Computed values

Crystal; Space group; Case; Method; Remark; Result; measured
AuPS2; Pm; +1% biaxial strain in the (100) plane; r2SCAN+D3(BJ); -; "energy relative to the unstrained cell 1.694 meV/atom; mean in-plane stress, positive in tension 1.229 GPa"; -
Ce3CrN; Pm-3m; on the lattice of Ce3AlN; r2SCAN; -; calculated band gap 0.0 eV; -
SbGa3Se4Te2; Cm; -; r2SCAN; -; mean electron mass 0.58 m_e; -
La3CoSn; Pm-3m; -; r2SCAN; -; volume 30 Å³/atom; -
CsRb2Na3Sb2; R-3m; -; PBEsol+D3; -; calculated smallest direct gap 0.399 eV; -
Au3NbTe4; P-43m; -3% biaxial strain in the (110) plane; PBEsol; -; calculated smallest direct gap 1.137 eV; -
1T-hafnium diselenide; P-3m1; at 1 GPa; LDA; without LO-TO splitting; top optical phonon 225 cm-1; -
Li4CuNBrCl; Imm2; -; MACE-MPA-0+D3(BJ) (machine-learned potential); -; volume 16 Å³/atom; -
ordered CdSe0.4Te0.6; R3m; -; PBEsol+D3(BJ); doubtful: it includes the strain energy of another functional's geometry; energy of formation -0.3 eV/atom; -
Zr4GaC2S; P-6m2; -; revTPSS; -; density of states within about 0.2 eV of the Fermi level 0.270 states/eV per atom; -
AcAgOSe; P4/nmm; -; r2SCAN; -; calculated band gap 1.5 eV; -
ordered Ge0.75Si0.25; Pmma; -3% biaxial strain in the (010) plane; PET-MAD-S 1.6 (machine-learned potential); -; volume 21 Å³/atom; -
ZnV2O4; Fd-3m; -; r2SCAN; not the ground state; volume 10 Å³/atom; volume = 10.62 Å³/atom (diffraction)
Sr3MgIn2; P4/mmm; -; PET-OMat-S (machine-learned potential); without LO-TO splitting; top optical phonon 156 cm-1; -
In4Sb2S3; P-3m1; -; LDA; -; density of states within about 0.2 eV of the Fermi level 0.383 states/eV per atom; -
Ni3Pb; Pm-3m; on the lattice of Pt3Pb; HSE06; without LO-TO splitting; top optical phonon 126 cm-1; -
BeHgZnS3; Imm2; -; PET-OMAD-S (machine-learned potential); -; energy of formation -0.7 eV/atom; -
BaHfSb2; R-3m; -; PET-OMat-S (machine-learned potential); without LO-TO splitting; top optical phonon 136 cm-1; -
Sr2Mn2OTe2F2; I4/mmm; -1% uniaxial strain along [110]; PBEsol; -; net moment 0.0 μB/atom; -
MnIrCoSi; F-43m; at 12 GPa; HISS; without LO-TO splitting; top optical phonon 318 cm-1; -
ScSbS2F2; Pmn2_1; -; r2SCAN+D3(BJ); -; volume 20 Å³/atom; -
ordered Ba0.5Sr0.5F; R-3m; -; HSE12s; -; "elastic constant C44 18.35 GPa; Poisson's ratio (Hill average) 0.297; longitudinal speed of sound in a polycrystal 3.894 km/s; transverse speed of sound in a polycrystal 2.092 km/s; elastic Debye temperature 228.0 K"; -
Pt2Pd2Co3Ni; C2/m; -; PET-OMat-S (machine-learned potential); -; "shear modulus (Hill average) 88.20 GPa; Young's modulus (Hill average) 222.8 GPa; highest zone-centre vibration of the computed cell 247.0 cm⁻¹; Poisson's ratio (Hill average) 0.263; longitudinal speed of sound in a polycrystal 4.579 km/s; transverse speed of sound in a polycrystal 2.597 km/s"; -
Y2Rh4Al3Ga; Amm2; -; PBEsol; -; "longitudinal speed of sound in a polycrystal 5.149 km/s; transverse speed of sound in a polycrystal 2.530 km/s; elastic Debye temperature 326.1 K"; -
Al2TeS4; C2/m; -; rVV10; -; "hole mass (harmonic mean over directions) 0.958 m_e; shear modulus (Hill average) 13.27 GPa; Young's modulus (Hill average) 33.05 GPa; Poisson's ratio (Hill average) 0.245"; -
zinc-blende gallium(III) arsenide; -; +1.2% uniaxial strain along [111]; r2SCAN; -; "energy relative to the unstrained cell 1.369 meV/atom; uniaxial stress, positive in tension 1.700 GPa"; -
SiSeH2; Cm; on the lattice of SiSH2; DSH; -; calculated smallest direct gap 3.568 eV; -
Li2InGaTe4; I-4; at 8 GPa; HSE06; -; calculated smallest direct gap 2.800 eV; -
ZrTi2N3; R32; -; MACE-MPA-0 (machine-learned potential); -; "shear modulus (Hill average) 154.7 GPa; Young's modulus (Hill average) 385.1 GPa; elastic constant C11 489.8 GPa; elastic constant C12 140.7 GPa; elastic constant C13 112.8 GPa; elastic constant C33 553.8 GPa"; -
Pb2SnSSe2; P-3m1; -; PBEsol; -; bulk modulus 57 GPa; -
Sn4PbSi3; R3m; -; r2SCAN; without LO-TO splitting; top optical phonon 442 cm-1; -
Ga3BP4; P-4m2; +2.25% biaxial strain in the (001) plane, other dimensions held; OFR2; -; "energy relative to the unstrained cell 10.80 meV/atom; mean in-plane stress, positive in tension 4.356 GPa"; -